Simulation summary

- ordered Ga₀.₅Al₀.₅As₀.₅Sb₀.₅ (space group R3m, #160), -1% biaxial strain in the (0001) plane: GGA-PBE (remark: without LO-TO splitting) highest optical phonon frequency at Γ 341 cm-1
- Cd₃Se₄ (space group C2/m, #12): MACE-MPA-0 (machine-learned potential) (remark: without LO-TO splitting) highest optical phonon frequency at Γ 248 cm-1
- TaSe₂ (space group P6₃/mmc, #194): optB88-vdW (remark: without LO-TO splitting) highest optical phonon frequency at Γ 250 cm-1
- FeTeS (space group Pmn2₁, #31), +4.5% shear strain between [001] and [100]: PET-OMat-S+D3(BJ) (machine-learned potential) (remark: without LO-TO splitting) highest optical phonon frequency at Γ 355 cm-1
- NbW₂Mo₃ (space group C2/m, #12): PET-MAD-S 1.6 (machine-learned potential) (remark: without LO-TO splitting) highest optical phonon frequency at Γ 232 cm-1
- ordered Ga₀.₂₅Al₀.₇₅N (space group Pm, #6), +0.75% biaxial strain in the (001) plane: GGA-PBEsol (remark: without LO-TO splitting) highest optical phonon frequency at Γ 719 cm-1
- hexagonal close-packed Li: PET-MAD-S 1.6 (machine-learned potential) (remark: without LO-TO splitting) highest optical phonon frequency at Γ 301 cm-1
- Pb₂BiPS₆ (space group C2/m, #12): PET-OMat-S (machine-learned potential) (remark: without LO-TO splitting) highest optical phonon frequency at Γ 309 cm-1
- cubic CdTe, +4.5% shear strain between [110] and [001]: GGA-PBEsol (remark: without LO-TO splitting) highest optical phonon frequency at Γ 143 cm-1; vs lab value: unstrained CdTe (F-43m): highest zone-centre phonon = 141 cm⁻¹ (Raman scattering)
- LaCuOTe (space group P4/nmm, #129): r²SCAN (remark: without LO-TO splitting) highest optical phonon frequency at Γ 411 cm-1
- ThOs₂B₂ (space group Fddd, #70), +1.5% biaxial strain in the (010) plane: GGA-PBEsol (remark: without LO-TO splitting) highest optical phonon frequency at Γ 782 cm-1
- MgZnO2 (space group C2/m), +3% uniaxial strain along [010]: GGA-PBEsol (remark: without LO-TO splitting) highest optical phonon frequency at Γ 560 cm-1
- ordered W₀.₅Mo₀.₅ (space group Cmmm, #65), +2.4% biaxial strain in the (100) plane: r²SCAN (remark: without LO-TO splitting) highest optical phonon frequency at Γ 221 cm-1
- IrO2 (space group P42/mnm), +1.5% biaxial strain in the (001) plane: GGA-PBEsol (remark: without LO-TO splitting) highest optical phonon frequency at Γ 726 cm-1; vs lab value: unstrained IrO2 (rutile, P42/mnm): highest zone-centre phonon = 752 cm⁻¹ (Raman scattering)
- NaCuS (space group P4/nmm): DFT-LDA (remark: without LO-TO splitting) highest optical phonon frequency at Γ 282 cm-1
- ordered In₀.₅Ga₀.₅N (space group P4̄m2, #115), +1.8% shear strain between [110] and [001]: GGA-PBEsol (remark: without LO-TO splitting) highest optical phonon frequency at Γ 612 cm-1
- AuLiGa (space group F4̄3m, #216): GGA-PBEsol (remark: without LO-TO splitting) highest optical phonon frequency at Γ 333 cm-1
- ordered CdS₀.₂Se₀.₈ (space group R3m, #160): GGA-PBEsol (remark: without LO-TO splitting) highest optical phonon frequency at Γ 274 cm-1
- ordered Pb₃Hg₀.₅Zn₀.₅Te₄ (space group P2/m, #10): GFN1-xTB (tight binding) (remark: without LO-TO splitting) highest optical phonon frequency at Γ 170 cm-1
- TiSiC2 (space group P3m1), -1% biaxial strain in the (0001) plane: PET-OMat-S (machine-learned potential) (remark: without LO-TO splitting) highest optical phonon frequency at Γ 737 cm-1
- cubic BaTiO3 (space group Pm-3m), +1% uniaxial strain along [110], other dimensions held: rigid-ion Morse (force field) (remark: without LO-TO splitting) highest optical phonon frequency at Γ 640 cm-1; vs lab value: unstrained BaTiO3 (tetragonal perovskite, P4mm): highest zone-centre phonon = 520 cm⁻¹ (powder, 300 K, Raman spectroscopy)
- LaLiH2F2 (space group R3m): SevenNet-l3i5+D3(BJ) (machine-learned potential) (remark: without LO-TO splitting) highest optical phonon frequency at Γ 1295 cm-1
- SiGe (space group P63/mmc), +2.4% uniaxial strain along [11-20]: GFN1-xTB (tight binding) (remark: without LO-TO splitting) highest optical phonon frequency at Γ 387 cm-1; vs lab value: Si0.5Ge0.5 (diamond-type random alloy, Fd-3m): highest zone-centre phonon = 490 cm⁻¹ (film, 300 K, Raman scattering)
- FeCoCuPb (space group F4̄3m, #216): MACE-MPA-0 (machine-learned potential) (remark: without LO-TO splitting) highest optical phonon frequency at Γ 166 cm-1
- CdZrO3 (space group Pm-3m): r²SCAN (remark: without LO-TO splitting) highest optical phonon frequency at Γ 624 cm-1
- 1T-TiSe2 (space group P-3m1), -1.6% biaxial strain in the (0001) plane: PBE+D3(BJ) (remark: without LO-TO splitting) highest optical phonon frequency at Γ 322 cm-1
- Al₃Mo₂ (space group Fmmm, #69): SevenNet-l3i5 (machine-learned potential) (remark: without LO-TO splitting) highest optical phonon frequency at Γ 357 cm-1
- ordered AlP₀.₅As₀.₂₅Sb₀.₂₅ (space group Pmm2, #25), +0.5% uniaxial strain along [100]: GGA-PBE (remark: without LO-TO splitting) highest optical phonon frequency at Γ 388 cm-1
- Ni₃Hg₂Ga (space group P4/mmm, #123): MACE-MPA-0 (machine-learned potential) (remark: without LO-TO splitting) highest optical phonon frequency at Γ 184 cm-1
- TlSbGe₂N₄ (space group I4̄, #82): MACE-MPA-0 (machine-learned potential) (remark: without LO-TO splitting) highest optical phonon frequency at Γ 661 cm-1
- β-GaS (space group P63/mmc), -0.75% biaxial strain in the (0001) plane: PBE+D3 (remark: without LO-TO splitting) highest optical phonon frequency at Γ 370 cm-1; vs lab value: unstrained GaS (β, P63/mmc): highest zone-centre phonon = 360.7 cm⁻¹ (298 K, A1g mode, Raman)
- omega-phase Zr: r²SCAN (remark: without LO-TO splitting) highest optical phonon frequency at Γ 157 cm-1